formula; space group; case; method; remark; computed smallest valence-to-conduction band gap at the same k-point [eV]; experiment
Cd₆S₃SeTe₂; P3m1, No. 156; -; r2SCAN+D3(BJ); -; 0.289; -
ordered In₀.₅Ga₀.₅AlSe₃; Cm, No. 8; -; HSE06@PBE; -; 2.093; -
hexagonal AlYO₃; P6₃/mmc, No. 194; -; PBE0@PBE; -; 6.297; -
ordered ZnS₀.₅Se₀.₅; P3m1, No. 156; (0001)-plane biaxial strain: -2.4%; LDA; -; 1.287; -
Al₂InAs₂Sb; Imm2, No. 44; uniaxial [001] strain of -2%; PBEsol; -; 0.497; -
zinc-blende GaN; F-43m; +3% biaxial strain in the (110) plane; HSE06@PBE; -; 2.449; unstrained GaN (β, F-43m): band gap = 3.23 eV (300 K, direct)
AlGa₂N₃; P3̄m1, No. 164; under an applied pressure of 8 GPa; GW (G₀W₀@PBE); -; 3.500; AlGa2N3 (alloy, P63mc): band gap = 4.09 eV (film, photoluminescence peak)
1T-SnSe₂; -; -; GW (G₀W₀@PBE); doubtful: the step to a band edge, which was taken from another method's bands, may not hold here; 0.937; smallest direct gap = 1.97 eV (CdI2 type, single crystal, 77 K, allowed direct transitions, optical absorption edge)
ordered ZnS₀.₇₅Se₀.₂₅; Pm, No. 6; -; PBE0; -; 3.523; -
ordered Ge₀.₅Sn₀.₅AlO₃; R3, No. 146; -; PBE0@PBE; -; 3.893; -
CuAu-ordered Al₀.₅Ga₀.₅As; P4̄m2, No. 115; uniaxial [100] strain of +0.5%; HSE06; -; 2.046; -
GaB₂As₃; Imm2, No. 44; (001)-plane biaxial strain: +0.5%; revPBE; -; 1.073; -